Benchmark for tetragonal BaNi2As2 (I4/mmm)

Highest zone-center phonon (calculated without LO-TO splitting)
- calculated, PET-OMat-S (machine-learned potential): 230 cm⁻¹
- calculated, PBEsol: 249.8 cm⁻¹
- calculated, r2SCAN: 244 cm⁻¹
- expt.: 235.2 cm⁻¹ (tetragonal ThCr2Si2-type, single crystal, 300 K, polarised Raman scattering)

Lattice constant c
- calculated, PBEsol: 11.67 Å
- calculated, PBE: 11.87 Å
- expt.: 11.54 Å
- expt.: 11.66 Å (ThCr2Si2 type, single crystal, 200 K, single-crystal neutron diffraction)
- expt.: 11.656 Å (single crystal, 250 K, single-crystal X-ray diffraction)